* ZrPt3Se5Te3 [P3m1, no. 156], V_Se^× defect (site 3 of 5), 36-atom cell, from the pure elements: PET-OMAD-S (machine-learned potential) (remark: doubtful: it includes the strain energy of another functional's geometry) defect formation energy 2.06 eV
* Mg2Pt9Ga [P4/mmm, no. 123], V_Pt^× defect (site 2 of 4), 24-atom cell, from the pure elements: WC (remark: doubtful: it includes the strain energy of another functional's geometry) defect formation energy 1.72 eV
* HfZr2S3Se3 [R3, no. 146]: HISS+SOC CBM effective mass 0.59 m₀
* Sn4Ge3Si5 [P3m1, no. 156]: r²SCAN+rVV10 calculated energy gap between occupied and unoccupied states 0.000 eV
* Sn5SSe4 [C2/m, no. 12]: MS2 (remark: doubtful: it includes the strain energy of another functional's geometry) ΔH_f -0.40 eV per atom
* Sc6InAlN8 [P-42m, no. 111], V_Sc^× defect (site 3 of 3), 32-atom cell, from the pure elements: vdW-DF-cx (remark: doubtful: it includes the strain energy of another functional's geometry) defect formation energy 10.74 eV
* CaY3Bi4 [P2/c, no. 13]: r2SCAN calculated E_gap 0.00 eV
* Pt, (111) film, about 9 Å thick, with Ni for the outermost Pt: LDA total magnetic moment per atom 0.55 μB per atom
* Sc2Zr2Fe2Si3Ge [Cm, no. 8]: MACE-MPA-0 (machine-learned potential) K_0 129 GPa
* La2PdCuGe2 [P-6m2, no. 187], (11-20) facet, 8.6 Å film: HSE06 calculated E_gap 0.00 eV
* Ta2NbW3 [Cmmm, no. 65]: MACE-MPA-0 (machine-learned potential) (remark: without LO-TO splitting) maximum zone-center phonon frequency (no LO-TO splitting) 226 cm⁻¹
* CrGeO4 [I4_1md, no. 109], (110) facet, 8.8 Å film: PBEsol work function Φ 6.47 eV
* Ta4Ti2SnPb [C2, no. 5]: r2SCAN ΔH_f -0.02 eV per atom
* iridium monosilicide [P2_1/c, no. 14]: r2SCAN ΔH_f -0.67 eV per atom; vs measured: IrSi (Pnma): formation enthalpy -127.6 kJ/mol (powder, high-temperature mixing calorimetry)
* InAlP2 [I-42d, no. 122], (110) facet, 6.0 Å film: HSE06 calculated E_gap 1.40 eV; vs measured: In0.5Al0.5P (zincblende random alloy, F-43m): smallest direct gap 2.6 eV (film, low-temperature optical absorption)
* Ga3AlP4 [P-1], neutral Ga vacancy (site 3 of 3), 32-atom cell: r²SCAN+D4 (remark: doubtful: the moment doesn't fit the electron count, so bands are partly filled on this k-mesh) net μ_spin per cell 0.556 μ_B, maximum local spin moment 0.099 μ_B